Simulation summary

NbHf$_{4}$N$_{4}$ (I4/m), at 10 GPa / DFT-PBEsol / volume per atom 12 Å^3/atom
Co$_{5}$Mg$_{2}$O$_{7}$ (Imm2) / rigid-ion Morse (force field) / volume per atom 12 Å^3/atom
ZrPd2Ga (Fm-3m) / DFT-PBEsol / volume per atom 16 Å^3/atom
Zr2OsCo (R-3m), -1.5% biaxial strain in the (110) plane / DFT-PBEsol (remark: not the ground state) / volume per atom 16 Å^3/atom
Ni$_{9}$Ru$_{2}$Cr (P4/mmm) / DFT-PBEsol / volume per atom 11 Å^3/atom
Cs4Na4Tl4BiSb3 (R3m) / DFT-PBEsol / volume per atom 38 Å^3/atom
BiRbH$_{6}$ (Pmmm), at 2.5 GPa / optB88-vdW / volume per atom 15 Å^3/atom
tetragonal VLaO$_{4}$, -2% uniaxial strain along [100] / SOGGA / volume per atom 15 Å^3/atom; vs measured: unstrained VLaO4 (P21/c): volume = 13.91 Å³/atom (diffraction)